- MgVO<sub>3</sub> (space group Cmcm, no. 63): hybrid DFT (HSE06) calculated E<sub>gap</sub> 4.03 eV
- K<sub>2</sub>NaAlO<sub>3</sub> (space group Cmme, no. 67): hybrid DFT (HSE06) calculated E<sub>gap</sub> 4.76 eV
- KUO3 (space group Pm-3m): hybrid DFT (HSE06) calculated E<sub>gap</sub> 3.76 eV
- BeSnSb<sub>2</sub> (space group I-42d, no. 122): HSE06 with spin-orbit coupling calculated E<sub>gap</sub> 0.28 eV
- HgCd4S5 (space group R3m): hybrid DFT (HSE06) calculated E<sub>gap</sub> 1.51 eV
- Ca<sub>5</sub>La<sub>3</sub>Se<sub>8</sub> (space group R-3m, no. 166): DFT (r2SCAN) calculated E<sub>gap</sub> 0.00 eV
- Na<sub>2</sub>ZnS<sub>2</sub> (space group Ibam, no. 72): hybrid DFT (HSE06) calculated E<sub>gap</sub> 3.57 eV
- Bi<sub>3</sub>InSe<sub>6</sub> (space group Pm, no. 6): hybrid DFT (HSE06) calculated E<sub>gap</sub> 1.11 eV [observed: Bi1.5In0.5Se3 (alloy, R-3m): band gap 0.6 eV (film, optical)]
- MgCl<sub>6</sub> (space group P-1, no. 2): hybrid DFT (HSE06) calculated E<sub>gap</sub> 3.76 eV
- CaBi2O4 (space group C2/m): hybrid DFT (HSE06) calculated E<sub>gap</sub> 2.87 eV
- β-VTeO4 (space group P21/c): DFT (r2SCAN) calculated E<sub>gap</sub> 1.57 eV
- Al<sub>5</sub>As<sub>3</sub>S<sub>3</sub> (space group Pmm2, no. 25): hybrid DFT (HSE06) calculated E<sub>gap</sub> 2.30 eV
- Ag<sub>2</sub>CdGeTe<sub>4</sub> (space group I-4, no. 82): DFT (r2SCAN) calculated E<sub>gap</sub> 0.35 eV
- rock-salt germanium selenide: hybrid DFT (HSE06) calculated E<sub>gap</sub> 0.15 eV [observed: GeSe (orthorhombic, Pnma): band gap 1.16 eV]
- V<sub>3</sub>Si<sub>2</sub>O<sub>8</sub> (space group P2<sub>1</sub>/c, no. 14): hybrid DFT (HSE06) calculated E<sub>gap</sub> 1.71 eV
- BGGSe (space group P1, no. 1): hybrid DFT (HSE06) calculated E<sub>gap</sub> 2.88 eV [observed: BaGa2GeSe6 (alloy, R3): band gap 2.22 eV]
- V<sub>3</sub>Ga<sub>2</sub>N (space group P4<sub>1</sub>32, no. 213): DFT (r2SCAN) calculated E<sub>gap</sub> 0.00 eV
- K<sub>2</sub>Cu(SO<sub>4</sub>)<sub>2</sub>·6H<sub>2</sub>O (space group P2<sub>1</sub>/c, no. 14): r2SCAN+U+rVV10 calculated E<sub>gap</sub> 2.67 eV
- Eu2Ni2Ir (space group Immm): DFT (r2SCAN) calculated E<sub>gap</sub> 0.00 eV
- KNaZn3O4 (space group Cm): hybrid DFT (HSE06) calculated E<sub>gap</sub> 2.86 eV
- Al<sub>4</sub>SiC<sub>4</sub> (space group Pnma, no. 62): hybrid DFT (HSE06) calculated E<sub>gap</sub> 2.04 eV [observed: Al4SiC4 (hexagonal wurtzite-type Al4SiC4, P63mc): band gap 2.5 eV (phase modulated spectroscopic ellipsometry)]
- Ag2HgGeSe4 (space group I-42m): hybrid DFT (HSE06) calculated E<sub>gap</sub> 0.51 eV
- cubic calcium hexafluorozirconate (space group Fm-3m, no. 225): hybrid DFT (HSE06) calculated E<sub>gap</sub> 9.25 eV
- breyite (calcium metasilicate) (space group P-1, no. 2): DFT (r2SCAN) calculated E<sub>gap</sub> 5.55 eV
- LiGeSbTe3 (space group P3m1): QSGW calculated E<sub>gap</sub> 1.17 eV
- CaCd<sub>2</sub>P<sub>2</sub> (space group P-3m1, no. 164): DFT (r2SCAN) calculated E<sub>gap</sub> 1.34 eV [observed: band gap 1.58 eV (powder, photoluminescence)]
- NaTiSe<sub>2</sub> (space group R-3m, no. 166): DFT (r2SCAN) calculated E<sub>gap</sub> 0.00 eV
- cubic potassium zinc fluoride: hybrid DFT (HSE06) calculated E<sub>gap</sub> 6.36 eV
- TlSe-type InGaSe<sub>2</sub>: HSE06 with spin-orbit coupling calculated E<sub>gap</sub> 0.10 eV
- RbLiP<sub>2</sub>O<sub>6</sub> (space group Fdd2, no. 43): hybrid DFT (HSE06) calculated E<sub>gap</sub> 7.19 eV
- InAsSe<sub>3</sub> (space group Cmc2<sub>1</sub>, no. 36): hybrid DFT (HSE06) calculated E<sub>gap</sub> 1.16 eV
- LaBi<sub>5</sub>O<sub>9</sub> (space group Cm, no. 8): G0W0 with spin-orbit coupling calculated E<sub>gap</sub> 2.14 eV